DFT results

CdZnS2 in P-4m2
functional: rev-vdW-DF2
volume per atom: 22.8 A^3/atom

A15 Mo3Si in Pm-3n
functional: PBE+rVV10L
volume per atom: 14.7 A^3/atom
measured: volume = 14.58 Å³/atom (diffraction)

diamond cubic Si in Fd-3m
functional: GFN1-xTB (tight binding)
volume per atom: 22.0 A^3/atom
measured: volume = 20.02 Å³/atom (diffraction)

Ni2B in I4/mcm
functional: MACE-MPA-0 (machine-learned potential)
volume per atom: 8.8 A^3/atom
measured: volume = 8.82 Å³/atom (diffraction)

NbMo$_3$N$_4$ in P$\bar{6}$m2, No. 187
functional: DFT-PBEsol
volume per atom: 10.0 A^3/atom

Hf$_2$TaWN$_2$ in P4mm, No. 99
functional: DFT-r2SCAN
volume per atom: 14.4 A^3/atom

ScGaN$_2$ in P$\bar{4}$m2, No. 115
functional: DFT-PBEsol
volume per atom: 12.8 A^3/atom

In$_2$PN in P$\bar{4}$m2, No. 115
functional: DFT-PBEsol
volume per atom: 19.9 A^3/atom